Calculated properties

| crystal | symmetry | system | functional | remark | highest-frequency Γ mode without LO–TO splitting [cm-1] | lab value |
|---|---|---|---|---|---|---|
| Sn3SeS5 | R3 | -2.25% strain along [11-20], no Poisson relaxation | rVV10 | without LO-TO splitting | 311 | - |
| palladium diselenide | P21/c | +1% biaxial strain parallel to (001) | r²SCAN+rVV10 | without LO-TO splitting | 262 | unstrained PdSe2 (orthorhombic puckered pentagonal layered, Pbca): highest zone-centre phonon = 271.5 cm⁻¹ (300 K, Raman) |
| NaLa2AgTe4 | P2/m | - | B3LYP | without LO-TO splitting | 155 | - |
| SrAg2PbCl6 | R-3 | under uniaxial strain of +0.75% in the [1-100] direction | GGA-PBEsol | without LO-TO splitting | 226 | - |
| ScZrTi2As2 | I4mm | - | HSE | without LO-TO splitting | 356 | - |
| Ge8S3SeTe4 | R-3m | - | GGA-PBEsol | without LO-TO splitting | 184 | - |
| Mg2ScPt3 | P4/mmm | - | SG4 | without LO-TO splitting | 354 | - |
| VNi | P4/mmm | - | HSE | without LO-TO splitting | 293 | - |
| WNb2C3 | Cm | - | GGA-PBEsol | without LO-TO splitting | 644 | - |
| Mg5ZnO6 | P-4m2 | at 6 GPa | GGA-PBEsol | without LO-TO splitting | 753 | - |
| tricobalt nitride | P6322 | -2.25% biaxial strain parallel to (11-20) | r²SCAN | doubtful; without LO-TO splitting | 587 | - |
| Cd4SeTe3 | Pm | -0.5% biaxial strain parallel to (001) | HSE | without LO-TO splitting | 172 | - |
| marcasite-type ruthenium dinitride | - | at 9 GPa | r²SCAN | without LO-TO splitting | 1042 | - |
| RhNiCuGa | F-43m | - | HSE | without LO-TO splitting | 239 | - |
| Ca2CuO2I | R-3m | - | GGA-PBEsol | without LO-TO splitting | 639 | - |
| Ca3BeN2O | P4/mmm | - | MACE-MPA-0 (machine-learned potential) | without LO-TO splitting | 1226 | - |
| titanium nitride | - | -2% biaxial strain parallel to (111) | LDA | without LO-TO splitting | 584 | - |
| Sn3InN | Pm-3m | - | r²SCAN | without LO-TO splitting | 94 | - |
| BaPbC4N4S4 | C2 | - | SevenNet-l3i5 (machine-learned potential) | without LO-TO splitting | 2048 | - |
| ScZrRuRh | F-43m | - | PET-OMat-S (machine-learned potential) | without LO-TO splitting | 244 | - |
| HfZr2S2Se4 | P3m1 | - | rVV10 | without LO-TO splitting | 303 | - |
| TiMo7 | P4/mmm | -2% biaxial strain parallel to (001) | EAM (force field) | without LO-TO splitting | 311 | - |
| zinc-blende AlAs | F-43m | +1.5% uniaxial strain along [110] | GGA-PBEsol | without LO-TO splitting | 352 | unstrained AlAs (zinc blende, F-43m): highest zone-centre phonon = 363 cm⁻¹ (Raman) |
| orthorhombic cesium lead bromide | Pnma | - | PET-OMat-S (machine-learned potential) | without LO-TO splitting | 139 | - |
| barium thiosilicate | P21/m | - | r²SCAN | without LO-TO splitting | 533 | - |
| TaCo3 | Pmmn | - | EAM (force field) | without LO-TO splitting | 303 | - |
| Ba2LuAgO4 | P4/mmm | - | GGA-PBEsol | without LO-TO splitting | 639 | - |
| 1T-silicon ditelluride | P-3m1 | under uniaxial strain of +2% in the [11-20] direction | optB88-vdW | without LO-TO splitting | 289 | - |
| CaBi | P63/mmc | -1.6% biaxial strain in the (0001) plane | PET-OMat-S (machine-learned potential) | without LO-TO splitting | 178 | - |
| SrMgSe2 | R-3m | - | vdW-DF3-opt1 | without LO-TO splitting | 251 | - |
| LaTaC2 | R-3m | - | GGA-PBEsol | without LO-TO splitting | 625 | - |
| TiTaCo2Si2 | Amm2 | -1.2% biaxial strain parallel to (010) | GGA-PBEsol | without LO-TO splitting | 431 | - |